formula	symmetry	system	theory	remark	top zone-centre optical mode [cm-1]	expt.
Sr2Ir2GaSn	P4mm	-	GGA-PBEsol	without LO-TO splitting	214	-
MoAl7	P2/m	-	PET-OMAD-S (machine-learned potential)	without LO-TO splitting	354	-
BaPb2Te3	P-3m1	-	rVV10+SOC	without LO-TO splitting	115	-
CsCuC2	P42/mmc	-	GGA-PBEsol	without LO-TO splitting	1953	highest zone-centre phonon = 1945 cm⁻¹ (powder, Raman)
Co5Pt	Cmmm	-	SevenNet-0 (machine-learned potential)	without LO-TO splitting	219	-
Hf4AlPb	I422	-	r²SCAN	without LO-TO splitting	368	-
Pt2Si	Fm-3m	-	PET-OMAD-S (machine-learned potential)	without LO-TO splitting	328	-
CrNi4	I4/m	-	HSE	without LO-TO splitting	292	-
GeO2	Pa-3	-	GGA-PBEsol	without LO-TO splitting	685	GeO2 (rutile, P42/mnm): highest zone-centre phonon = 870 cm⁻¹ (single crystal, nonpolarized backscattering Raman)
BaAlSiF	P4/nmm	-	PET-MAD-S 1.6 (machine-learned potential)	without LO-TO splitting	402	-
Cs2PbCl2At2	I4/mmm	-	DFT-LDA	without LO-TO splitting	142	-
In3Ir2Ag	P4/mmm	on the lattice of Cd3Ir2Ag	HSE	without LO-TO splitting	176	-
Ba2Cu3AgO4	C2/m	at 1.5 GPa	GGA-PBEsol	without LO-TO splitting	630	-
Ti4Bi2Sb5As	Amm2	-1.2% biaxial strain in the (010) plane	GGA-PBEsol	without LO-TO splitting	292	-
Rb3KI4	Cmmm	-1% biaxial strain in the (001) plane	r²SCAN	without LO-TO splitting	104	-
SrCdZn2In	Imm2	-	MACE-MPA-0 (machine-learned potential)	without LO-TO splitting	153	-
Hf3ZrTi2Au3Cu3	Cmm2	[001] axis strained uniaxially by +2.4%	CHGNet 0.3.0 (machine-learned potential)	without LO-TO splitting	174	-
CdI2-type hafnium diselenide	-	-	vdW-DF3-opt1	without LO-TO splitting	216	-
GdIr2Ga2	I4/mmm	+2% uniaxial strain along [001]	r²SCAN	without LO-TO splitting	253	-
Al3InS6	Cm	+3% (001) biaxial strain	r²SCAN	without LO-TO splitting	503	-
TaRh2Al	P4/mmm	at the lattice parameters of WRh2Al	PET-MAD-S 1.6 (machine-learned potential)	without LO-TO splitting	360	-
Au2N2C2SO	Pm	-	optPBE-vdW	without LO-TO splitting	2200	-
Heusler NbNi2Ga	Fm-3m	-	r²SCAN	without LO-TO splitting	204	-
Ba2MgCd3Ge4	C222	-	PET-MAD-S 1.6 (machine-learned potential)	without LO-TO splitting	236	-